orthorhombic La2Zn3Ga4Sn (No. 21), Ga-site Li (site 2 of 3), substituted fraction x = 1/12; DFT-HSE06; mean density of states in a window of roughly ±0.4 eV centred on E_F 0.254 states/eV per atom
monoclinic Zr5TiC6(100) surface (No. 12), film 13.8 angstroms in thickness; DFT-PBEsol; electron work function 4.0 eV
monoclinic InAl2As2Sb (No. 8); r²SCAN+rVV10; cell volume per atom 26 Å3/atom
Au8Ag3, (100)-oriented film, ≈13-Å-thick layer, film plane {510} in the underlying cubic frame, outermost Au exchanged for Hg; DFT-HSE06; electron work function 4.5 eV
TiIn, (001)-oriented film, ~10 Å slab cut parallel to {10-10} of the hexagonal parent structure, with Cd occupying the outermost In sites; SOGGA; calculated band gap 0.0 eV
trigonal In3AlAsSb3 (No. 156), neutral As-on-Sb antisite defect (site 1 of 3), 32-atom host supercell, chemical potentials taken from the elemental phases; r²SCAN+SOC (remark: doubtful: it includes the strain energy of another functional's geometry); E_form -0.3 eV
monoclinic sodium antimony disulfide; TASK; calculated band gap 1.8 eV; vs measured: optical gap = 1.73 eV (at room temperature, by diffuse reflectance, on a powder)
trigonal Ni6Au2Cu2In5 (No. 156), Ni-site Pt (site 2 of 6), substituted fraction x = 1/18; DFT-HSE06 (remark: doubtful: it includes the strain energy of another functional's geometry); ΔE_sub -1.1 eV
orthorhombic NiAu4Cu3 (No. 47); DFT-HSE06; mean density of states in a window of roughly ±0.4 eV centred on E_F 0.276 states/eV per atom
HfTi7C4N4 (R3m); mBEEF (remark: doubtful: it includes the strain energy of another functional's geometry); formation energy per atom -1.4 eV/atom
tetragonal CeC2 (I4/mmm), (110) surface, 15.7 Å film; r²SCAN+D4 (remark: doubtful: the average over energy may be far from the value at the Fermi level itself, and can even change the other way); mean density of states in a window of roughly ±0.2 eV centred on E_F 1.613 states/eV per atom
hexagonal Ti2Co3Si(10-10) surface (No. 194), film 4.1 angstroms in thickness; DFT-PBEsol; electron work function 4.2 eV
rhombohedral Mg2SeTe (No. 166), neutral Mg self-interstitial, simulation box of 52 atoms; DFT-r2SCAN; displacement d_max of the most displaced host atom 0.440 Å
tetragonal KRbCl4F2 (No. 123); DFT-PBEsol; cell volume per atom 25 Å3/atom
rhombohedral BaGdO3 (No. 167); DFT-HSE06 (remark: doubtful: the run may have ended in a false, metastable or unconverged electronic or spin state); mean density of states in a window of roughly ±0.4 eV centred on E_F 0.146 states/eV per atom
hexagonal MgCo6P4 (No. 187); r²SCAN+rVV10; mean density of states in a window of roughly ±0.4 eV centred on E_F 0.537 states/eV per atom
Ca3Mg2Ag (P4/mmm), (110) surface, 5.2 Å film; DFT-HSE06; electron work function 2.8 eV
trigonal Ba3HfSn2O9 (No. 164), Sn-site Bi, 25% Bi doping; DFT-PBEsol (remark: doubtful); net magnetic moment of the simulation cell (spin only) 0.440 Bohr magnetons; largest atomic spin magnetic moment 0.072 Bohr magnetons
tetragonal MnCo4Ge6 (No. 121), Ge-site Ga (4-fold site), substituted fraction x = 1/18; DFT-r2SCAN; ΔE_sub -0.3 eV
rhombohedral MgCd2Zn2Se5 (No. 160); DFT-r2SCAN; cell volume per atom 26 Å3/atom
rhombohedral SrLaPSe (No. 160), neutral P-site vacancy, 28-atom host supercell, chemical potentials taken from the elemental phases; vdW-DF-cx (remark: doubtful: it includes the strain energy of another functional's geometry); E_form 3.6 eV
tetragonal Sc2HfP2 (No. 127), P-site Cl, substituted fraction x = 1/16; r²SCAN+D3(BJ); mean density of states in a window of roughly ±0.4 eV centred on E_F 0.649 states/eV per atom
Nb4Pt4S15Br (P3m1); rVV10; mean density of states in a window of roughly ±0.4 eV centred on E_F 0.349 states/eV per atom
tetragonal Ba2Ca2SbBiS(100) surface (No. 107), film 5.2 angstroms in thickness; mBEEF; conduction band minimum below the vacuum level 1.9 eV